| formula | symmetry | system | experimental value | functional | remark | result |
|---|---|---|---|---|---|---|
| CuZn2GaTe4 | I-4 | - | - | r2SCAN+rVV10 | - | density 5.85 g/cm³; energy above competing phases 6 meV/atom; cohesive energy 2.99 eV/atom |
| Ru$_5$Si$_3$ | Pbam | - | - | r2SCAN meta-GGA | - | density 9.52 g/cm³; energy above competing phases 38 meV/atom; cohesive energy 6.14 eV/atom; states at Fermi level 0.66 per eV per atom |
| LuPt2Cu3 | P6/mmm | (10-10) surface | - | r2SCAN+rVV10 | - | work function 3.71 eV |
| NiPd$_3$Si$_4$ | P2$_1$/m | - | - | r2SCAN meta-GGA | - | formation energy -0.48 eV/atom |
| Heusler GaNi$_2$Ti | Fm$\bar{3}$m | - | formation enthalpy -170 kJ/mol (give or take 0.023, by high-temperature direct reaction calorimetry) | r2SCAN meta-GGA | - | formation energy -0.56 eV/atom |
| Ba$_4$Cu | Cmce | - | - | vdW-DF3-opt2 | - | calculated band gap 0.00 eV |
| O$_{11}$Zr$_6$ | Pmm2 | - | - | HSE06 hybrid DFT | - | calculated band gap 1.16 eV |
| GePd$_6$Sr$_2$ | C2/m | hydrogen interstitial | - | r2SCAN meta-GGA | - | binding energy of one added H atom 0.45 eV; volume that one added H atom takes up 4.4 Å³; change of the cell's net moment with one H atom added 0.00 μB |
| Ba$_2$BiNbO$_6$ | R$\bar{3}$ | (10$\bar{1}$1) slab | - | r2SCAN meta-GGA | - | surface energy 0.61 J/m2 |
| monoclinic HfO$_2$ | P2$_1$/c | - | - | a fit to the RPA's screening (on r2SCAN's bands) | - | inverse range of the screening 1.50 Å⁻¹ |
| Si$_{23}$Sn | Pm$\bar{3}$n | (111) slab | - | r2SCAN meta-GGA | on the Si side of (111), next to Si | barrier to splitting adsorbed CH4 in r2SCAN 1.05 eV; barrier to splitting gaseous CH4 in r2SCAN 0.981 eV; energy of CH4's fragments side by side in r2SCAN -1.06 eV; transition-state energy for splitting CH4 in r2SCAN 0.98 eV |
| AlIn$_2$P$_3$ | I$\bar{4}$m2 | - | - | HSE06 hybrid DFT | - | calculated band gap 2.16 eV |
| Ni3Si4 | R-3m | - | - | r2SCAN meta-GGA | - | shear modulus 70 GPa; Young's modulus 184 GPa |
| Mn$_5$Rh | Cmmm | - | - | r2SCAN meta-GGA | - | formation energy -0.20 eV/atom |
| GeTa | Pnma | (110) slab, slab: large | - | r2SCAN meta-GGA | - | adsorption energy of O by r2SCAN -0.784 eV |
| orthorhombic GeS | Pnma | - | band gap 1.65 eV | HSE06 hybrid DFT | - | calculated band gap 1.66 eV |